{"formula": "BaSr4", "sg": "R-3m", "xc": "DFT-PBEsol", "atomic volume [A^3/atom]": 53.3}
{"formula": "O6 Si2 Ti1", "sg": "C222, #21", "case": "neutral O vacancy defect (VO) (next to 1 Si and 1 Ti), relative to the pure elements, supercell of 36 atoms", "xc": "DFT (LDA)", "remark": "doubtful: it includes the strain energy of another functional's geometry", "formation energy [eV]": 6.27}
{"formula": "L21 VCo2Sn", "xc": "MACE-MPA-0 (machine-learned potential)", "atomic volume [A^3/atom]": 13.4, "experiment": "volume 13.37 Å³/atom (diffraction)"}
{"formula": "Ag1 P2 S6 Sc1", "sg": "P-31c, #163", "case": "free-standing 2D crystal, layer count 2", "xc": "r2SCAN+D3(BJ)", "ionization energy [eV]": 6.36}
{"formula": "Ba3 Ge7 Pb2", "sg": "C2/m, #12", "xc": "DFT (r2SCAN)", "atomic volume [A^3/atom]": 27.5}
{"formula": "Co1 Ni2 S4", "sg": "I41/amd, #141", "case": "neutral S vacancy defect (VS), relative to the pure elements, supercell of 28 atoms", "xc": "DFT-PBEsol", "formation energy [eV]": 2.25}
{"formula": "MgCd3SSeTe2", "sg": "Pmm2", "xc": "DFT-PBEsol", "harmonic average of the effective mass of holes over crystal directions [m₀]": 0.523, "Voigt–Reuss–Hill shear modulus [GPa]": 14.39, "isotropic Young's modulus in the Voigt–Reuss–Hill (VRH) scheme [GPa]": 39.12, "highest zone-center phonon frequency of the computed cell [1/cm]": 316.1, "mixing energy relative to Cd4SSeTe2 and Mg4SSeTe2 in the Pmm2 structure [meV atom⁻¹]": -7.755}
{"formula": "Ge1 Si5", "sg": "C2/m, #12", "xc": "PET-OMat-S (machine-learned potential)", "atomic volume [A^3/atom]": 20.9}
{"formula": "Ni1 Si1 V1", "sg": "F-43m, #216", "xc": "MACE-MPA-0 (machine-learned potential)", "ΔE_f [eV per atom]": -0.33}
{"formula": "Ge1 N8 Si4 Zr1", "sg": "Pm, #6", "xc": "GFN1-xTB (tight binding)", "bulk modulus [GPa]": 126}
{"formula": "rock salt PbSe", "sg": "Fm-3m, #225", "xc": "DFT (r2SCAN)", "calculated bandgap [eV]": 0.72, "experiment": "band gap 0.26 eV (halite, 298 K)"}
{"formula": "(100)-oriented ordered W0.5Mo0.5Si2 surface", "sg": "C2/m, #12", "case": "12.1 Å thick layer", "xc": "DFT-PBE", "remark": "doubtful: it includes the strain energy of another functional's geometry", "surface energy [J/m²]": 2.40}
{"formula": "(10-10)-oriented Mg6 S3 Se1 Te2 surface", "sg": "P31m, #157", "case": "6.4 Å thick layer", "xc": "HSE06@PBE", "ionization energy [eV]": 6.41}
{"formula": "3R-NbS2", "sg": "R3m, #160", "case": "Cl substituting for S (ClS) (site 1 of 2), with 12.5% chlorine", "xc": "PBE+D3(BJ)", "cell length a [Å]": 3.294, "lattice constant c [Å]": 17.81, "⟨d⟩ from the doped site to its 3 NNs [Å]": 2.554, "ΔV/V (per-atom volumes) [%]": 0.791}
{"formula": "Al3 S4", "sg": "I41/amd, #141", "case": "Ga substituting for Al (GaAl) (6-fold site), 1 out of 12", "xc": "DFT-PBEsol", "DOS near E_F (about ±0.4 eV) [states/eV per atom]": 0.203}
{"formula": "Si2N2O", "sg": "Cmc21", "case": "(110) surface, 9.3 Å film", "xc": "DFT (LDA)", "average nearest-neighbor distance ⟨d_NN⟩ [Å]": 1.647, "film thickness measured between the outermost atomic centers [Å]": 7.777, "minimum nearest-neighbour distance [Å]": 1.600}
{"formula": "Cl2 Sr1", "case": "slab model of the (010) surface, ca. 13 Å thick, outermost chlorine exchanged for bromine", "xc": "DFT-PBEsol", "average nearest-neighbor distance ⟨d_NN⟩ [Å]": 2.868, "height difference Δz between the highest and lowest atoms [Å]": 12.40, "nearest-neighbour separation between a substitutional atom and the host film [Å]": 2.934}
{"formula": "ordered Sn0.5Ge0.5O2", "sg": "P21/c, #14", "xc": "HSE06@PBE", "calculated bandgap [eV]": 2.46}
{"formula": "O7 S1 Ti3 Zr1", "sg": "Cm, #8", "xc": "DFT-PBEsol", "average bond length from O to its 3 closest atoms [Å]": 2.027, "average bond length from S to its 3 closest atoms [Å]": 2.347}
{"formula": "ordered Mg0.5Cd0.5Cl2", "sg": "C2/m, #12", "case": "free-standing 2D crystal, number of layers: 1", "xc": "PBE+D3(BJ)", "average nearest-neighbor distance ⟨d_NN⟩ [Å]": 2.543, "height difference Δz between the highest and lowest atoms [Å]": 2.894, "cell length a [Å]": 3.721, "b-axis lattice constant [Å]": 6.494}
{"formula": "As1 Li6 O8 P1", "sg": "Pm, #6", "xc": "DFT-PBEsol", "polycrystalline shear wave velocity [km/s]": 3.720, "Debye temperature from elastic constants [K]": 570.6}
{"formula": "Mg4Zn3O7", "sg": "C2/m", "case": "N substituting for O (site 4 of 4), 1 in 21", "xc": "DFT-PBE", "cell length a [Å]": 9.629, "b-axis lattice constant [Å]": 4.265, "lattice constant c [Å]": 6.797, "⟨d⟩ from the doped site to its 6 NNs [Å]": 2.120, "ΔV/V (per-atom volumes) [%]": 0.206}
{"formula": "C1 Si3", "sg": "P-4m2, #115", "xc": "DFT-PBE", "DOS near E_F (about ±0.4 eV) [states/eV per atom]": 0.121}
{"formula": "Nb2AsP", "sg": "Imm2", "xc": "DFT-PBEsol", "remark": "doubtful: it includes the strain energy of another functional's geometry", "ΔE_f [eV per atom]": -0.89}
{"formula": "Mo7 N8 Ti1", "sg": "P3m1, #156", "case": "neutral Mo vacancy defect (VMo) (site 1 of 3), supercell size: 32 atoms", "xc": "DFT (r2SCAN)", "DOS near E_F (about ±0.4 eV) [states/eV per atom]": 0.414}
{"formula": "As4 Ge1 Mg2 Si1", "sg": "I-4, #82", "xc": "DFT (r2SCAN)", "m_e* [m₀]": 0.52}
{"formula": "C2 Hg1 Pb1 Ti4", "sg": "P-6m2, #187", "case": "neutral Ti vacancy defect (VTi) (site 1 of 2), relative to the pure elements, supercell of 32 atoms", "xc": "DFT-PBEsol", "formation energy [eV]": 4.22}
{"formula": "demicheleite-(Cl) (BiSCl)", "xc": "r2SCAN+D3(BJ)", "ΔE_f [eV per atom]": -0.84, "experiment": "formation enthalpy -207.5 kJ/mol, or -0.7169 eV/atom (powder, 298 K, decomposition pressure measurements)"}
{"formula": "alpha-GaN", "case": "O substituting for N (ON), 1-in-18 doping, with -0.75% equibiaxial strain parallel to (0001)", "xc": "MACE-MPA-0 (machine-learned potential)", "ΔE_sub [eV]": -1.85}
{"formula": "ordered WS0.5Se1.5", "sg": "C2/m, #12", "case": "free-standing 2D crystal, layer count 2", "xc": "r2SCAN+D3(BJ)", "ionization energy [eV]": 5.45}
{"formula": "MgZnO2", "sg": "R-3m", "case": "(11-20) surface, 9.0 Å film", "xc": "DFT-PBEsol", "electron affinity (EA) [eV]": 3.69}
{"formula": "Mo1 S2 Te2 W1", "sg": "Cm, #8", "xc": "hybrid DFT (HSE06)", "calculated minimum vertical band gap [eV]": 1.733}